First-principles data

formula	space group	system	theory	remark	result	measured
Ga2O3	Pbcn, No. 60	-	MACE-MPA-0 (machine-learned potential)	-	formation energy from the elements -1.9 eV per atom	Ga2O3 (C2/m): formation enthalpy -259.9 kcal/mol (298 K)
Mo3B2	P4/mbm, No. 127	point defect Rh_Mo (6-fold site), 1/18 substitution	DFT-HSE06	-	density of states within about 0.4 eV of the Fermi energy 0.379 states/eV per atom	-
Al6Rh3Co2Pt	Cmmm, No. 65	-	DFT-r2SCAN	doubtful: it includes the strain energy of another functional's geometry	formation energy from the elements -0.9 eV per atom	-
NbTe4	P4/mcc	-	optB86b-vdW	-	formation energy from the elements -0.3 eV per atom	-
Tl2CO3	C2/m, No. 12	-	r2SCAN+rVV10	-	formation energy from the elements -1.3 eV per atom	formation enthalpy -700 kJ/mol (298 K)
(001)-oriented AlW5Ta6 surface	Immm, No. 71	13.6 Å thick film	EAM (force field)	-	surface energy per unit area 2.3 J/m²	-
Cu5Rh2	P-1, No. 2	point defect Au_Cu (next to 8 Cu and 4 Rh), 1/20 substitution	optPBE-vdW	doubtful: it includes the strain energy of another functional's geometry	energy of substitution 0.1 eV	-
VCaRbI2Cl4	C2, No. 5	-	DFT-PBEsol	-	atomic volume 33 Å3/atom	-
Ti3Te	P1, No. 1	point defect Se_Te, 1/8 substitution	OFR2	doubtful: it includes the strain energy of another functional's geometry	energy of substitution -1.0 eV	-
Ti4PdS8	C2/m	neutral S vacancy (site 2 of 3), 26-atom cell	DFT-r2SCAN	-	density of states within about 0.4 eV of the Fermi energy 0.462 states/eV per atom	-
Pb2Bi2S3Po2	P-3m1	neutral S vacancy (next to 3 Bi and 3 Pb), 36-atom cell, from the pure elements	rVV10	-	E_f 2.2 eV	-
AlScO3 perovskite	Pnma, No. 62	point defect Pb_Sc, 1/8 substitution	DFT (LDA)	-	total magnetic moment per cell 0.963 μB; maximum local spin moment 0.264 μB	-
Ni8Si	I4/mmm, No. 139	point defect Zn_Ni (next to 11 Ni and 1 Si), 1/24 substitution	DFT-r2SCAN	-	density of states within about 0.4 eV of the Fermi energy 0.957 states/eV per atom; DOS spin polarization near EF -52.66 %; maximum local spin moment 0.570 μB	-
MnSi2	-	film with its surfaces parallel to the (001) planes, t ≈ 15 Å, outermost Si atoms replaced with Ge	DFT (LDA)	-	vacuum work function 5.0 eV	-
CdYCsBr6	P312, No. 149	-	r2SCAN+SOC	-	calculated minimum direct band gap 3.805 eV	-
SnIrPtO6	Cm	-	DFT (LDA)	-	net spin moment 0.0 μ_B/atom	-
(10-10)-oriented SnNiSc surface	P-62m, No. 189	12.3 Å thick film	DFT-r2SCAN	-	vacuum work function 3.7 eV	-
V2UO6	P-31m, No. 162	point defect Fe_V, 1/6 substitution	DFT-r2SCAN	doubtful	density of states within about 0.4 eV of the Fermi energy 0.376 states/eV per atom; DOS spin polarization near EF 91.67 %	-
ZnCu2GeS2Se2	Fmm2, No. 42	point defect V_S^{×}, 32 atoms per supercell	AK13	-	calculated largest energy gap near the Fermi level 0.642 eV; calculated E_LUMO − E_HOMO 0.642 eV	ZnCu2GeS2Se2 (alloy, I-4): band gap 1.69 eV (film, external quantum efficiency edge)
ZnNi2Y	Pmma, No. 51	-	PET-OMat-S (machine-learned potential)	-	formation energy from the elements -0.4 eV per atom	-
TiHf2Se4Te2	-	point defect V_Te^{×} (next to 1 Hf and 2 Ti) in a sheet, supercell size: 27 atoms, reference: pure elements	DFT-PBEsol	-	E_f 1.7 eV	-
(100)-oriented Mo2WTa surface	Immm, No. 71	11.1 Å thick film	r2SCAN+SOC	-	density of states within about 0.2 eV of the Fermi energy 0.738 states/eV per atom	-
(11-20)-oriented Zn3Hg2SeTe4 surface	R3m, No. 160	8.7 Å thick film	DFT-HSE06	-	electron affinity χ 3.8 eV	-
Cu3PS2Se2	Pmn2_1, No. 31	point defect Sb_Se (site 1 of 2), 1/8 substitution	DFT-r2SCAN	doubtful: the moment doesn't fit the electron count, so bands are partly filled on this k-mesh	calculated E_LUMO − E_HOMO 0.000 eV	-
(100)-oriented InNi5 surface	Cmmm, No. 65	5.5 Å thick film	DFT-PBEsol	-	net spin moment 0.4 μ_B/atom	-
monoclinic Ag2CO3	-	point defect Se_C, 1/6 substitution	BLYP	doubtful: it includes the strain energy of another functional's geometry	energy of substitution 2.2 eV	-
trirutile-type Ta2NiO6	-	point defect Pb_Ni, 1/4 substitution	DFT-r2SCAN	-	unit-cell edge length a 4.800 Å; length of lattice vector c 9.269 Å; average bond length at the dopant site (6 nearest neighbors) 2.353 Å; ΔV/V (per-atom volumes) 5.161 %	-
Fe2CoRu5Ga8	I4/mmm	-	DFT-r2SCAN	doubtful	atomic volume 13 Å3/atom	-
Pd5Co	R32, No. 155	point defect Mn_Co, 1/4 substitution	DFT-r2SCAN	-	energy of substitution -1.5 eV	-
PbFCl-type CeOCl	P4/nmm, No. 129	-	DFT-r2SCAN	-	maximum local spin moment 0.972 μB	-
(110)-oriented RhRuNbSc surface	F-43m, No. 216	6.7 Å thick film	DFT-HSE06	doubtful: it includes the strain energy of another functional's geometry	surface energy per unit area 1.9 J/m²	-
InCuSiTe4	I-4, No. 82	point defect Co_Cu, 1/5 substitution	DFT-PBEsol	-	energy of substitution 1.0 eV	-